Calculated properties

| crystal | symmetry | case | functional | result | expt. |
|---|---|---|---|---|---|
| Tl2ClI | Amm2 | -0.8% biaxial strain in the (001) plane | rev-vdW-DF2 | computed energy gap 1.5 eV | - |
| AgAlTe2 | I-42d | - | DFT-PBEsol | V/N 30 A^3/atom | volume = 29.31 Å³/atom (diffraction) |
| LaMg | Pm-3m | on the lattice of LaZn | PBE+D3 | computed energy gap 0.0 eV | - |
| trigonal WMoSSe₃ | #156 | - | PBE+D3(BJ) | calculated density 7.924 g/cm^3; average distance from each atom to its closest neighbor 2.490 Å; unit-cell edge length a 3.246 Å; lattice constant c 12.61 Å; avg. NN distance at the Mo site (6 neighbors) 2.521 Å | - |
| trigonal Zn₂Pb₂S₃Se | #156 | - | HSE06@PBE | computed minimum direct band gap 2.039 eV | - |
| trigonal Al₂InSb₃ | #156 | - | PBE+D3 | computed minimum direct band gap 0.622 eV | - |
| hexagonal Mo₂VC₃ | #187 | - | DFT-PBE | E_f -0.2 eV per atom | - |
| monoclinic Mo₂VSc | #10 | - | SevenNet-l3i5 (machine-learned potential) | E_f 0.1 eV per atom | - |